CdSnO$_{3}$ (Cmcm, no. 63), at the lattice parameters of SrSnO$_{3}$ by HSE06 hybrid DFT → nearest-neighbor distance averaged over all atoms 2.146 Å, avg. NN distance at the Cd site (8 neighbors) 2.568 Å
AgCd$_{2}$InS$_{4}$ (I$\bar{4}$2m, no. 121), ε$_{biax}$ = -1.5% in the (001) plane by HSE06 hybrid DFT → theoretical smallest valence-to-conduction band gap at the same k-point 1.817 eV, E(ε) − E(0) 1.772 meV per atom, average of the two in-plane principal stresses (tension taken as positive) -0.759 GPa
CuIn (P63/mmc), -1.5% uniaxial strain along [1-100] by HSE06 hybrid DFT → average DOS within approximately ±0.2 eV of the Fermi level 0.381 states/eV per atom, average Fermi velocity 12.03 10⁵ m/s
NiCu$_{3}$ (C2/m, no. 12) by PET-OMat-S (machine-learned potential) → average volume per atom 11.5 Å3/atom
CaAlSi (P4/nmm, no. 129) by r2SCAN meta-GGA → average volume per atom 21.0 Å3/atom
SrPb$_{5}$Si$_{2}$Cl$_{4}$ (C2/m, no. 12) by HSE06 hybrid DFT → theoretical bandgap 0.00 eV
Nb$_{4}$Mn (I4/m, no. 87), ε$_{biax}$ = +2% in the (001) plane by r2SCAN meta-GGA → a 7.361 Å, lattice parameter c 3.115 Å, theoretical density 8.395 g cm⁻³, nearest-neighbor distance averaged over all atoms 2.715 Å, shortest Nb–neighbor distance in the first coordination shell 2.715 Å, longest Nb bond length in the first coordination shell 3.416 Å
Pb3ZnSeTe3 (Pm) by r2SCAN meta-GGA → m$_{e}$* 0.29 m₀
AlTe (R3m) by r2SCAN+D3(BJ) (remark: doubtful: two programs disagree under rev-vdW-DF2) → phonon thermal conductivity along the c-axis at 300 K 1.533 W/m-K
PtCuAl2 (Cm) by DFT (PBEsol) (remark: without LO-TO splitting) → ω$_{max}$(Γ) 368 cm-1
RbCdTlCl$_{6}$ (P312, no. 149) by HSE06 hybrid DFT (remark: without LO-TO splitting) → ω$_{max}$(Γ) 252 cm-1
Ba2CaTe3 (P-3m1) by r2SCAN meta-GGA → theoretical bandgap 1.88 eV
RuAsSe (P2$_{1}$/c, no. 14) by r2SCAN meta-GGA → a 6.103 Å, b 6.088 Å, lattice parameter c 6.172 Å, theoretical density 7.991 g cm⁻³, nearest-neighbor distance averaged over all atoms 2.448 Å, angle between the a and c axes of the conventional cell 112.5 deg; vs observed: density = 8.11 g/cm³ (arsenopyrite type, 298 K, X-ray density)
AuGaSe2 (I-42d) by HSE06 hybrid DFT → theoretical bandgap 0.23 eV
Ca2Ir2GaSi (P4mm) by DFT (PBEsol) → average DOS within approximately ±0.2 eV of the Fermi level 0.464 states/eV per atom, arithmetic mean of the Voigt and Reuss shear moduli 50.86 GPa, aggregate Young's modulus Y (VRH) 124.9 GPa, C11 189.0 GPa, C12 59.04 GPa, C13 39.50 GPa
AgCuSc$_{2}$Se$_{4}$ (I$\bar{4}$2m, no. 121), +1.5% strain applied along the [001] axis by DFT (PBEsol) → E(ε) − E(0) 0.368 meV per atom, σ (uniaxial, tension positive) 0.321 GPa
β-SrCN$_{2}$ by AM05 → average volume per atom 17.3 Å3/atom; vs observed: volume = 17.12 Å³/atom (293 K, diffraction)
Ni$_{6}$BSi$_{2}$ (P$\bar{6}$2m, no. 189) by r2SCAN meta-GGA → average volume per atom 10.0 Å3/atom; vs observed: volume = 10.38 Å³/atom (diffraction)
YPdCu4 (R3m) by r2SCAN meta-GGA → theoretical density 8.317 g cm⁻³, nearest-neighbor distance averaged over all atoms 2.582 Å, a 4.897 Å, lattice parameter c 12.96 Å, average distance from the Cu site to its first coordination shell 2.729 Å
Ga$_{3}$SnCN$_{3}$ (Pm, no. 6) by DFT (PBEsol) → enthalpy of formation -0.16 eV per atom
Sc2AlN3 (Immm) by r2SCAN meta-GGA → incompressibility 224 GPa
Be$_{2}$ZnCdS$_{4}$ (Pm, no. 6), at the lattice parameters of Be$_{2}$ZnCdSe$_{4}$ by DFT (PBEsol) → lowest optical-branch frequency at the BZ center (negative for an imaginary mode) 71.48 cm-1, mean electronic dielectric constant ε$_{∞}$ 5.801, direction-averaged n(0) 2.408
Hf$_{2}$SSe$_{2}$Te (P3m1, no. 156) by r2SCAN+D3(BJ) → average volume per atom 25.8 Å3/atom
SnSi$_{3}$ (Cmcm, no. 63), ε$_{biax}$ = -2% in the (001) plane by r2SCAN meta-GGA → average volume per atom 22.8 Å3/atom
AuTaF$_{6}$ (P4$_{2}$/mcm, no. 132) by mBEEF (remark: doubtful) → hole eff. mass (directional harmonic avg.) 2.705 m₀
CdMg$_{3}$S$_{2}$Te$_{2}$ (Pm, no. 6) by GLLB-SC → theoretical bandgap 2.16 eV
Rb$_{3}$AuSeS (R3c, no. 161), at the lattice parameters of K$_{3}$AuSeS by r2SCAN meta-GGA → lowest optical-branch frequency at the BZ center (negative for an imaginary mode) 43.86 cm-1, mean electronic dielectric constant ε$_{∞}$ 3.548, direction-averaged n(0) 1.884, extraordinary minus ordinary refractive index 0.316
Sr$_{2}$Mn$_{2}$OTe$_{2}$F$_{2}$ (I4/mmm, no. 139), -1% strain applied along the [110] axis by HSE06 hybrid DFT → net magnetization 0.00 μB per atom
CsLiZnF$_{6}$ (P312, no. 149), +1.5% [11$\bar{2}$0]/[1$\bar{1}$00] shear strain by DFT (PBEsol) → average DOS within approximately ±0.2 eV of the Fermi level 1.166 states/eV per atom, E(ε) − E(0) 0.070 meV per atom, stress in shear 0.102 GPa
Cu$_{2}$ZnSnS$_{4}$ (I$\bar{4}$, no. 82), +3% strain applied along the [001] axis by HSE06 hybrid DFT → average transverse strain -1.123 %
RbBaAs (P6$_{3}$/mmc, no. 194) by PET-OMat-S (machine-learned potential) → lowest optical-branch frequency at the BZ center (negative for an imaginary mode) 43.62 cm-1
Co2Fe (C2/c), +1.2% uniaxial strain along [010] by DFT (PBEsol) → lowest optical-branch frequency at the BZ center (negative for an imaginary mode) 87.18 cm-1